Computed values

[rev-vdW-DF2] LaH2Br (R-3m): E_f = -1.24 eV per atom
[r2SCAN meta-GGA] Hf4MoGa (P4/mcc), using the Hf4FeGa cell parameters: theoretical electronic band gap = 0.00 eV
[r2SCAN-L] WMn2Ge (P4/mmm), ε_biax = +0.75% in the (001) plane: average volume per atom = 12.8 Å3/atom
[DFT (PBEsol)] Rh5GaP (P4/mmm): bulk modulus B0 = 246 GPa
[PBEsol+D3] NaBrF2 (R-3m), external pressure of 15 GPa: average volume per atom = 13.8 Å3/atom
[r2SCAN meta-GGA] VNiGe (P-6m2): DOS within ~0.2 eV of EF = 0.999 states/eV per atom, Fermi-surface average of vF = 1.907 10⁵ m/s, total energy with respect to the Pnma structure = 94.60 meV atom⁻¹
[HSE06 hybrid DFT] Zr2TiS2Se4 (P-3m1): theoretical minimum direct band gap = 0.491 eV
[LAK] FeCo7 (Fm-3m): DOS within ~0.2 eV of EF = 0.582 states/eV per atom, spin polarization ratio near the Fermi energy = -57.68 %, maximum atom-resolved spin moment = 2.949 μB
[r2SCAN meta-GGA] TaCoSi (F-43m): a = 5.593 Å, crystallographic density Dx = 10.17 g/cm³, average nearest-neighbour interatomic distance = 2.422 Å
[r2SCAN meta-GGA] LaAu4Ag (F-43m): average volume per atom = 20.5 Å3/atom
[HSE06 hybrid DFT] Cu2MgCl4 (Aem2), external pressure of 1.5 GPa: theoretical electronic band gap = 2.98 eV
[DFT (PBEsol)] Au2InBi (P4/mmm), -2.25% uniaxial strain along [100], other dimensions held: DOS within ~0.2 eV of EF = 0.408 states/eV per atom, Fermi-surface average of vF = 10.38 10⁵ m/s, axial stress under uniaxial loading (tensile positive) = -2.207 GPa
[rigid-ion Morse (force field)] Mg4Zn3O7 (R3m), ε_biax = -3% in the (11-20) plane: E(ε) − E(0) = 20.00 meV atom⁻¹, half-trace of the in-plane stress tensor (compression negative) = -11.94 GPa
[r2SCAN meta-GGA] BiO2 (C2/c), +2% biaxial strain in the (001) plane: average volume per atom = 14.6 Å3/atom [lab value: unstrained BiO2 (C2/c): volume 13.98 Å³/atom (diffraction)]
[r2SCAN meta-GGA] Hf2Ga3 (Cmcm), under uniaxial strain of +0.75% in the [010] direction: DOS within ~0.2 eV of EF = 0.317 states/eV per atom
[DFT (PBEsol)] Pb2CdSn3S6 (C2/m) (remark: doubtful: the gap is so narrow that the bands may be inverted): electron effective mass m* = 0.15 m_0
[DFT (PBEsol)] body-centered cubic Ag3PO4, under uniaxial strain of -0.8% in the [001] direction: onset energy of strong light absorption (abs. coeff. 10/μm) = 3.613 eV, spectral reflectance at 589 nm = 15.47 %, real refractive index (589 nm) = 2.278, extinction coefficient at 589 nm = 0.185, real refractive index (193 nm) = 1.824, extinction coefficient at 193 nm = 0.985 [lab value: unstrained Ag3PO4 (P-43n): refractive index 1.975 (powder, at 589 nm, grain immersion in index oils)]
[DFT (PBEsol)] Nb2Mn3Pt (P63/mmc): lowest optical phonon frequency at Γ (imaginary shown as negative) = 71.55 cm⁻¹
[HSE06 hybrid DFT] ZrAgZn (P-62m): theoretical electronic band gap = 0.00 eV
[DFT (PBEsol)] coesite (SiO2) (C2/c), ε_biax = -0.8% in the (010) plane (remark: doubtful): hole effective mass (harmonic mean over directions) = 3.483 m_0
[r2SCAN+rVV10] GeGa4Se7 (P-3m1): DOS within ~0.4 eV of EF = 0.172 states/eV per atom
[PET-OMat-S (machine-learned potential)] FeCo5Pd (R3m): C44 = 45.25 GPa, Poisson's ratio from the Hill-averaged bulk and shear moduli = 0.338, isotropic aggregate VP = 5.221 km/s, isotropic aggregate VS = 2.585 km/s, Debye temperature from elastic wave velocities = 379.9 K
[r2SCAN meta-GGA] Pt2AgCuAl6 (P3m1): crystallographic density Dx = 7.526 g/cm³, average nearest-neighbour interatomic distance = 2.507 Å, a = 4.228 Å, lattice parameter c = 10.31 Å, mean bond length between the Pt site and its 11 nearest neighbours = 2.699 Å
[r2SCAN meta-GGA] La2NiSnO6 (P4/mmm): net spin moment = 0.20 μB per atom
[HSE06 hybrid DFT] La4N2O3 (C2/m), ε_biax = +1.6% in the (001) plane: average volume per atom = 19.5 Å3/atom
[PBE+U] Co5BiO8 (R-3m): maximum atom-resolved spin moment = 2.690 μB
[HSE06 hybrid DFT] Pb3Hg2Sn3S8 (Cm): theoretical electronic band gap = 0.64 eV
[DFT (PBEsol)] NiZn2O4 (Imma), ε_biax = -2.25% in the (010) plane (remark: doubtful: the average over energy may be far from the value at the Fermi level itself, and can even change the other way): DOS within ~0.4 eV of EF = 0.375 states/eV per atom
[HSE06+BSE] NaBaLaBr6 (P3), ε_biax = -0.5% in the (0001) plane (remark: doubtful): lowest direct exciton binding energy = 0.969 eV, lowest bright exciton energy = 4.413 eV, BSE refractive index at 589 nm = 2.050
[DFT (PBEsol)] Hg3AlSn4 (Cmmm), using the In3AlSn4 cell parameters: theoretical electronic band gap = 0.00 eV
[RPA@PBEsol] Co5Si (P-62m) (remark: doubtful: it includes the strain energy of another functional's geometry): E_f = -0.09 eV per atom
[HSE06 hybrid DFT] CaLaCo2Si4 (Amm2): average volume per atom = 17.1 Å3/atom